Simulation summary

Within HSE06, ScAlN2 (Pmc21) (temperature: 300, grain: 1) is found to have a lattice thermal conductivity along c at 300 K by the Boltzmann equation in HSE06 of 58.35 W/(m K). AgZnGaSe3 (Cm) (temperature: 300) was studied in HSE06, where its lattice thermal conductivity along c at 300 K by the Boltzmann equation in HSE06 equals 2.76 W/(m K). Within HSE06, Mg2HgS3 (Fdd2) (temperature: 300) is found to have a lattice thermal conductivity along c at 300 K by the Boltzmann equation in HSE06 of 2.49 W/(m K). HgGaSbTe (R3m) (temperature: 300) was studied in HSE06, where its lattice thermal conductivity along c at 300 K by the Boltzmann equation in HSE06 equals 1.95 W/(m K). Within HSE06, Ca2BeN2 (C2/m) (temperature: 300) is found to have a lattice thermal conductivity along c at 300 K by the Boltzmann equation in HSE06 of 5.61 W/(m K). TlCuZrSe3 (Cmcm) (temperature: 300) was studied in HSE06, where its lattice thermal conductivity along c at 300 K by the Boltzmann equation in HSE06 equals 1.12 W/(m K). Experimentally, it has a thermal conductivity of 1.15 W/(m K) (295 K). Within HSE06, CdZn2Te3 (Cc) (temperature: 300) is found to have a lattice thermal conductivity along c at 300 K by the Boltzmann equation in HSE06 of 6.50 W/(m K). AgHg2InTe4 (I-42m) (temperature: 300) was studied in HSE06, where its lattice thermal conductivity along c at 300 K by the Boltzmann equation in HSE06 equals 1.24 W/(m K). CuCdAlTe3 (Cm) (temperature: 300) was studied in HSE06, where its lattice thermal conductivity along c at 300 K by the Boltzmann equation in HSE06 equals 4.87 W/(m K). Within HSE06, LiCuO (I4/mmm) (temperature: 300) is found to have a lattice thermal conductivity along c at 300 K by the Boltzmann equation in HSE06 of 6.05 W/(m K). alpha-As2Se3 (temperature: 300) was studied in HSE06+D3, where its lattice thermal conductivity along c at 300 K by the Boltzmann equation in HSE06 equals 3.47 W/(m K). Experiment gives As2Se3 (amorphous) a thermal conductivity of 0.24 W/(m K). Mg6Se5S (P31m) (temperature: 300) was studied in HSE06, where its lattice thermal conductivity along c at 300 K by the Boltzmann equation in HSE06 equals 14.47 W/(m K). Mg2ZnTe3 (Cc) (temperature: 300) was studied in HSE06, where its lattice thermal conductivity along c at 300 K by the Boltzmann equation in HSE06 equals 11.13 W/(m K). Within HSE06, HgGa4P4Se (R3m) (temperature: 300) is found to have a lattice thermal conductivity along c at 300 K by the Boltzmann equation in HSE06 of 1.54 W/(m K). SrCa2O3 (P-3m1) (temperature: 300) was studied in HSE06, where its lattice thermal conductivity along c at 300 K by the Boltzmann equation in HSE06 equals 7.78 W/(m K). Within HSE06, ZnZrNb2O8 (C2/c) (temperature: 300, grain: 20) is found to have a lattice thermal conductivity along c at 300 K by the Boltzmann equation in HSE06 of 4.31 W/(m K). Within HSE06, δ-AlO(OH) (Pmn21) (temperature: 300) is found to have a lattice thermal conductivity along c at 300 K by the Boltzmann equation in HSE06 of 22.90 W/(m K). Experimentally, AlO(OH) (Pmn21) has a thermal conductivity of 10.9 W/(m K) (polycrystal, 295 K, time-domain thermoreflectance). Within HSE06, La2O2Te (I4/mmm) (temperature: 300) is found to have a lattice thermal conductivity along c at 300 K by the Boltzmann equation in HSE06 of 3.95 W/(m K). Within HSE06, Ba2V2Te2O11 (P21/m) (temperature: 300) is found to have a lattice thermal conductivity along c at 300 K by the Boltzmann equation in HSE06 of 0.75 W/(m K). Within HSE06, Zn2Sn3O8 (C2/m) (temperature: 300) is found to have a lattice thermal conductivity along c at 300 K by the Boltzmann equation in HSE06 of 24.34 W/(m K). MgGa2SnN4 (Pc) (temperature: 300, grain: 20) was studied in HSE06, where its lattice thermal conductivity along c at 300 K by the Boltzmann equation in HSE06 equals 63.76 W/(m K). Within HSE06, cubic BaSnO3 (Pm-3m) (temperature: 300) is found to have a lattice thermal conductivity along c at 300 K by the Boltzmann equation in HSE06 of 7.95 W/(m K). Experiment gives it a thermal conductivity of 9.7 W/(m K) (polycrystal, 95% dense, 295 K, from thermal diffusivity and heat capacity). YbSe2 (I4/mcm) (temperature: 300) was studied in HSE06, where its lattice thermal conductivity along c at 300 K by the Boltzmann equation in HSE06 equals 2.33 W/(m K). Within HSE06, Ba3(BO3)As (P63/mmc) (temperature: 300) is found to have a lattice thermal conductivity along c at 300 K by the Boltzmann equation in HSE06 of 1.18 W/(m K).